| Crystal | Space group | observed | Theory | V/N [Å^3/atom] |
|---|---|---|---|---|
| CsCl-type PdLu | Pm-3m | volume 19.91 Å³/atom (diffraction) | r²SCAN+D3 | 19.6 |
| PtCu3 | Pm-3m | - | rVV10 | 13.2 |
| TbVO4 | I41/amd | volume 13.44 Å³/atom (diffraction) | HSEsol | 13.1 |
| Os2Si3 | Pbcn | volume 13.74 Å³/atom (diffraction) | r²SCAN+D3 | 13.8 |
| hexagonal praseodymium(III) oxide | - | Pr2O3 (P321): volume 15.40 Å³/atom (diffraction) | HSE06+D3 | 15.4 |
| iridium (Ir) | - | volume 14.15 Å³/atom (diffraction) | LDA | 13.8 |
| cobalt monoboride (CoB) | Pnma | volume 7.86 Å³/atom (diffraction) | PBE+D3 | 7.5 |
| CdSmCsSe3 | Cmcm | volume 31.66 Å³/atom (153 K, diffraction) | vdW-DF-cx | 31.3 |
| sulvanite-type copper niobium sulfide | - | volume 20.80 Å³/atom (294 K, diffraction) | OFR2 | 20.1 |
| bismuthinite (bismuth sulfide) | Pnma | volume 25.36 Å³/atom (diffraction) | LDA | 23.5 |
| chalcopyrite AgGaSe2 | I-42d | volume 24.26 Å³/atom (diffraction) | HSE06 | 25.1 |
| scandium chloride (ScCl3) | R-3 | volume 26.11 Å³/atom (293 K, diffraction) | r²SCAN+D3 | 25.7 |
| cerium tritelluride (CeTe3) | Cmcm | CeTe3 (Ama2): volume 31.13 Å³/atom (diffraction) | optB86b-vdW | 30.8 |
| cesium thiocyanate (CsSCN) | Pnma | volume 26.31 Å³/atom (diffraction) | vdW-DF3-opt2 | 25.3 |
| cesium carbonate (Cs2CO3) | P2_1/c | volume 21.21 Å³/atom (diffraction) | r2SCAN | 21.2 |
| LiAlO2 | P41212 | volume 10.52 Å³/atom (diffraction) | r²SCAN+D4 | 10.3 |